Formula; Symmetry; System; experimental value; Method; Remark; Result
Al3O6Ti; R3; -; -; MACE-MPA-0 (machine-learned potential); -; "Voigt–Reuss–Hill shear modulus 110.8 GPa; Hill-averaged Young's modulus 283.8 GPa; elastic stiffness coefficient c11 408.2 GPa; elastic stiffness coefficient c12 168.8 GPa; elastic stiffness coefficient c13 119.2 GPa; elastic stiffness coefficient c33 327.0 GPa"
C49 TiSi2; Cmcm; -3% uniaxial strain along [010]; unstrained TiSi2 (Fddd): volume 14.14 Å³/atom (diffraction); PET-OMat-S (machine-learned potential); -; atomic volume 14.1 Å³/atom
ordered Sn0.5Si0.5O2; F-43m; on the lattice of TiSiO4; -; GGA-PBEsol; -; "elastic stiffness coefficient c11 153.6 GPa; elastic stiffness coefficient c12 154.4 GPa; elastic stiffness coefficient c44 14.91 GPa"
Cl8Li6Mg; Fm-3m; -0.75% biaxial strain in the (110) plane; -; PET-OMAD-S (machine-learned potential); -; "strain-induced change in total energy 0.374 meV atom⁻¹; mean biaxial stress (tension positive) -0.466 GPa"
SnGe3Se4; Cm; +6.75% shear strain between [001] and [010]; -; GGA-PBEsol; -; "strain-induced change in total energy 20.00 meV atom⁻¹; shearing stress (τ) 4.301 GPa"
alpha-germanium(II) telluride; R3m; -; optical gap 0.8 eV (crystalline, approximate absorption edge, probably Burstein-shifted above the true gap); WC; -; calculated E_gap 0.41 eV
ordered In0.75Ga0.25Te0.5Se0.5; F222; +2% uniaxial strain along [001]; -; LAK; -; calculated minimum direct energy gap 0.381 eV
CsK; Pm-3m; -; -; r²SCAN; -; "density of states within about 0.2 eV of the Fermi energy 0.941 states/eV per atom; average band velocity magnitude at EF 4.811 10⁵ m/s"
IrMo4Nb2Pt; Pm; +0.8% uniaxial strain along [010]; -; r²SCAN; -; atomic volume 16.1 Å³/atom
rock-salt ZnO; Fm-3m; -; ZnO (phase not stated): band gap 3.2 eV (near room temperature); rSCAN; -; calculated E_gap 1.76 eV
zirconium dodecaboride (ZrB12); Fm-3m; -; -; GGA-PBEsol; -; density of states within about 0.4 eV of the Fermi energy 0.100 states/eV per atom
Hf2ZrCN2; C2; Imm2 order; -; GGA-PBE; -; atomic volume 12.1 Å³/atom
ordered AlAs0.5Sb0.5; R3m; -; -; PBE+D3; -; "elastic stiffness coefficient c13 29.76 GPa; elastic stiffness coefficient c33 121.3 GPa; elastic stiffness coefficient c44 30.82 GPa"
Co3NiSi4; R3; +3% biaxial strain in the (0001) plane, other dimensions held; -; GGA-PBE; -; "density of states within about 0.2 eV of the Fermi energy 0.417 states/eV per atom; mean biaxial stress (tension positive) 12.59 GPa"
3C-gallium monophosphide; -; -; volume 20.24 Å³/atom (diffraction); GFN1-xTB (tight binding); -; atomic volume 22.5 Å³/atom
Li9Gd4Nd7Pd4; Cmmm; -; -; PBE+U; -; formation energy from the elements -0.16 eV/atom
GaN3ScY; P3m1; -; -; GGA-PBEsol; -; "Voigt–Reuss–Hill shear modulus 80.10 GPa; Hill-averaged Young's modulus 211.3 GPa; elastic stiffness coefficient c11 347.2 GPa; elastic stiffness coefficient c12 140.1 GPa; elastic stiffness coefficient c13 100.3 GPa"
rhenium ditelluride (ReTe2); P6_3/mmc; -; -; LDA (VWN); -; density of states within about 0.2 eV of the Fermi energy 0.914 states/eV per atom
ordered GeS0.5Se0.5; Pmn2_1; -; -; DFT-LDA; -; effective mass of electrons 0.28 m_e
Mn2Si5; P4/mmm; -; -; GGA-PBE; -; "ρ 4.370 g/cm^3; average nearest-neighbor distance ⟨dNN⟩ 2.373 Å; lattice constant a 2.734 Å; c lattice constant 25.45 Å; mean radius of the first coordination shell around the manganese site 2.454 Å"
GeN4Si2; Cc; -3% uniaxial strain along [001], other dimensions held; -; GFN1-xTB (tight binding); doubtful; hole effective mass (harmonic mean over directions) 2.235 m_e
Al2RhRu; P4/mmm; -; -; GGA-PBE; -; "density of states within about 0.2 eV of the Fermi energy 0.409 states/eV per atom; average band velocity magnitude at EF 5.567 10⁵ m/s; direction-averaged ωp 5.805 eV; ħω_p,ab 5.907 eV; c-axis Drude plasma frequency 5.593 eV; direction-averaged ρλ 11.20 10⁻¹⁶ Ω m²"
KLaO6Ru2; Amm2; +3.6% biaxial strain in the (001) plane; -; MACE-MPA-0 (machine-learned potential); -; softest optical mode frequency at q = 0 (negative if unstable) 82.38 1/cm
Mg5Ni9P7; P-6; -; -; GGA-PBE; -; atomic volume 13.0 Å³/atom
FeMnPd2; P4/mmm; -; -; GGA-PBE; "not the ground state; doubtful"; spin polarisation of the electronic states near the Fermi level -69.75 %
rutile hafnium dioxide; -; +1.2% uniaxial strain along [100]; unstrained HfO2 (P21/c): volume 11.53 Å³/atom (diffraction); GGA-PBE; -; atomic volume 12.6 Å³/atom
ordered Ga0.25Al0.75As; Cm; +3% shear strain between [001] and [010]; unstrained Ga0.25Al0.75As (alloy, F-43m): band gap 2.0 eV (300 K, indirect, Schottky barrier photoresponse); DFT-LDA; -; calculated E_gap 0.91 eV
ordered Hf0.5Zr0.5GeO4; I-4; +1% biaxial strain in the (100) plane; -; MACE-MPA-0 (machine-learned potential); -; "strain-induced change in total energy 2.368 meV atom⁻¹; mean biaxial stress (tension positive) 3.493 GPa"
PdPt3Si4; Pm; +2.4% biaxial strain in the (100) plane, other dimensions held; -; GGA-PBEsol; -; "average nearest-neighbor distance ⟨dNN⟩ 2.436 Å; minimum first-shell coordination distance d_min of Pd 2.437 Å; longest Pd–neighbour distance in the first coordination sphere 2.974 Å"
wurtzite boron nitride; -; +3% uniaxial strain along [0001]; -; non-SCC DFTB (tight binding); -; "hole effective mass (harmonic mean over directions) 0.601 m_e; strain-induced change in total energy 10.81 meV atom⁻¹; σ (uniaxial, tension positive) 16.91 GPa"
Fe2TiV; P4/mmm; +2.4% uniaxial strain along [001]; -; GGA-PBEsol; -; atomic volume 12.0 Å³/atom
Cd2SSe; Cm; -; -; GGA-PBE; -; effective mass of electrons 0.09 m_e